Calculated properties

Ga<sub>18</sub>O<sub>18</sub>(AsO<sub>4</sub>)<sub>5</sub>(PO<sub>4</sub>) (P1)
functional: r2SCANh
net magnetic moment μ: 0.0 Bohr magnetons per atom

BaTe<sub>2</sub>F<sub>10</sub> (C2/c)
functional: an estimate of Ce³⁺'s light (PBEsol ΔSCF and a learned potential's force constants, scaled to measurement)
estimated Ce³⁺ 5d→4f emission energy: 4.25 eV

thortveitite-type Sc2Ge2O7 (C2/m)
functional: DD-r2SCANH with spin-orbit coupling
calculated band gap: 7.8 eV

B2 IrAl (Pm-3m), (211) surface
functional: r2SCAN
work function: 4.9 eV

FeCo<sub>14</sub>Ga (Cmmm)
functional: r2SCAN
maximum magnetic moment on an individual atom: 2.97 Bohr magnetons
saturation magnetization: 1.90 T
absolute spin polarisation at the Fermi level: 68 %
lowest energy among non-FM spin configurations, referenced to FM: 73 meV per magnetic atom

PaCu2Ga2 (P4/nmm)
functional: r2SCAN
calculated band gap: 0.0 eV

Hg2Cd3SeS4 (I-4m2), (001) surface
functional: r2SCAN+rVV10
surface energy σ: 0.3 J m⁻²

NaAg<sub>7</sub>Al<sub>8</sub>O<sub>16</sub> (P-6m2)
functional: HSE06
bandgap calculated with spin–orbit coupling (SOC): 2.96 eV
density ρ: 5.89 g/cm³
energy relative to competing phases: 36 meV/atom

Sr3Al2As4 (C2/c), interstitial H
functional: the study of a defect (r2SCAN+rVV10, against HSE06's band edges)
E<sub>f</sub>(defect) at E<sub>F</sub> = (E<sub>V</sub> + E<sub>C</sub>)/2 for the most favorable chemical potentials: 0.86 eV

PtPb<sub>2</sub> (I4/mcm)
functional: r2SCAN
net magnetic moment μ: 0.0 Bohr magnetons per atom

Ag2BiCuO4 (P1)
functional: r2SCAN
mean atomic volume: 14 Å³/atom

YSbSe3 (P21/m)
functional: r2SCAN
E<sub>form</sub>: -1.2 eV atom⁻¹

Sc6MoO12 (R-3)
functional: HSE06
calculated smallest valence-to-conduction band separation at the same k-point: 3.93 eV
bandgap calculated with spin–orbit coupling (SOC): 3.79 eV

Ti7SnO16 (P1)
functional: r2SCANh
E<sub>form</sub>: -3.2 eV atom⁻¹

AuBe8Ge7As16 (I-4)
functional: r2SCAN
net magnetic moment μ: 0.0 Bohr magnetons per atom

CoGa4Al (I4/mcm), (211) surface, no spin
functional: r2SCAN
surface energy σ: 1.1 J m⁻²

Zr<sub>2</sub>Rh<sub>3</sub>Pd<sub>3</sub> (Pmmm), compare: mixture
functional: LDA
V<sub>LDA</sub>: 14.89 Å³/atom
LDA formation energy: -0.763 eV atom⁻¹
LDA max. site moment: 0.00 Bohr magnetons

Ca<sub>16</sub>MnSi<sub>7</sub>O<sub>32</sub> (P1)
functional: HSE06
calculated band gap: 2.9 eV

DyPtBi (F-43m), interstitial B
functional: r2SCAN
remark: 4f moments left out
binding energy of a single interstitial B atom: -3.73 eV
partial atomic volume of a single added B atom: 8.2 Å^3
total magnetic moment of the cell with one extra B atom relative to the pristine cell: 0.97 Bohr magnetons

Ca<sub>2</sub>H<sub>3</sub>Br (P-3m1)
functional: r2SCAN+U ΔSCF, scaled to measurement
estimated energy of the first Ce³⁺ 4f–5d absorption band: 2.72 eV

Zn<sub>2</sub>V<sub>2</sub>O<sub>7</sub> (zinc pyrovanadate) (Fd-3m)
functional: HSE06
calculated smallest valence-to-conduction band separation at the same k-point: 2.79 eV

ordered AgIn<sub>0.9375</sub>Al<sub>0.0625</sub>SeS (C2)
functional: HSEsol
calculated band gap: 1.2 eV

Cu<sub>9</sub>Al<sub>27</sub>BiAs<sub>17</sub>Se<sub>18</sub> (Pmm2)
functional: r2SCANh
calculated band gap: 1.9 eV

LaGaGe2O7 (P21/c)
functional: r2SCAN
elongation of the equilibrium crystal habit: 1.176
flatness of the equilibrium crystal habit: 1.16
percentage of total facet area from the dominant form in the equilibrium morphology: 25 %
average surface energy γ<sub>avg</sub> of the Wulff particle: 1.03 J m⁻²
E<sub>f</sub> of a 5 nm nanoparticle: -2.272 eV atom⁻¹
sphericity of the Wulff shape: 0.92

NbPtGe (Pnma)
functional: r2SCAN
density ρ: 12.45 g/cm³
energy relative to competing phases: -9 meV/atom
atomisation energy per atom: 5.91 eV atom⁻¹
total DOS at the Fermi energy: 0.53 per eV per atom

(11-20)-oriented Gd<sub>15</sub>LuCu<sub>16</sub>O<sub>48</sub> surface (R3)
functional: r2SCAN
remark: may be polar
surface energy σ: 1.3 J m⁻²

(010)-oriented Nb<sub>3</sub>Be<sub>3</sub>Ga<sub>2</sub> surface (Cmcm)
functional: r2SCAN
r2SCAN molecular adsorption energy of H<sub>2</sub>O: -0.82 eV

BiTaO4 (Pnna)
functional: r2SCANh
mean atomic volume: 14 Å³/atom
experiment: volume = 13.72 Å³/atom (diffraction)

(100)-oriented PbTiO<sub>4</sub> surface (I4<sub>1</sub>md)
functional: r2SCAN
remark: with the H2O split
H<sub>2</sub>O adsorption energy at a metal or metalloid cation site: -1.39 eV
ΔΔE_ads(CO − H<sub>2</sub>O) at a metal/metalloid ion site: 1.01 eV

MgZnGe (P4/nmm)
functional: PBEsol
density ρ: 5.05 g/cm³
energy relative to competing phases: 26 meV/atom
total DOS at the Fermi energy: 0.27 per eV per atom

SrCaO2 (P4/mmm)
functional: r2SCAN
E<sub>form</sub>: -3.0 eV atom⁻¹

Bi<sub>4</sub>As<sub>2</sub>S<sub>3</sub> (R-3m), V<sub>Bi</sub> (q = 0), Bi-rich
functional: r2SCAN+rVV10
defect formation energy: -0.2 eV